Calculated properties

PBE run on SrNi2Ge2 (space group I4/mmm), (100) surface, 6.3 Å film finished: work function = 3.67 eV
PBEsol run on WSn2(0001) (space group P6222), 10.0 Å thick film finished: work function = 4.13 eV
PBE run on cobalt diphosphide (CoP2) (space group P21/c), (010) face, 8.3 Å thick film finished: work function = 5.20 eV
PBEsol run on ZrNb(001) (space group P21/m), 22.6 Å thick film finished: work function = 3.45 eV
PBE run on IrCuAl4(100) (space group I422), 6.0 Å thick film finished: work function = 4.12 eV
PBEsol run on La2CoNi(11-20) (space group R3m), 4.0 Å thick film (remark: doubtful: the cell's symmetry or starting geometry may have kept it from a lower structure) finished: work function = 2.26 eV
LDA run on SbNbS4 (space group P2/m), 2D sheet, 3L finished: work function = 5.82 eV
PBE run on elemental ruthenium (Ru), (0001) face, 12.9 Å thick film finished: work function = 5.02 eV [measured: work function 5.52 eV (single crystal, (0001) face, photoemission)]
PBE run on W2CoNi(110) (space group Pmmm), 8.7 Å thick film finished: work function = 5.08 eV
PBEsol run on CsCl-type ruthenium monosilicide(110) (space group Pm-3m), 16.5 Å thick film finished: work function = 5.04 eV
PBE+D3(BJ) run on ReSTe (space group P63mc), 2D sheet, 1-layer slab (remark: doubtful) finished: work function = 3.78 eV
PBE run on 2H graphite (carbon), 2D sheet, 1-layer slab finished: work function = 4.26 eV [measured: C (graphene, P63/mmc): work function 4.34 eV (monolayer, film)]
vdW-DF-cx run on Fe5CoNi2(010) (space group Cmm2), 5.8 Å thick film finished: work function = 4.75 eV
r2SCAN run on hexagonal chromium disilicide(0001), 6.4 Å thick film (remark: doubtful) finished: work function = 4.23 eV [measured: CrSi2 (P6222): work function 3.7 eV]
PBE run on TaTiC2(110) (space group P4/mmm), 6.6 Å thick film finished: work function = 3.62 eV
PW91 run on aluminium (Al), (110) thin film, ≈7-Å-thick layer finished: work function = 4.02 eV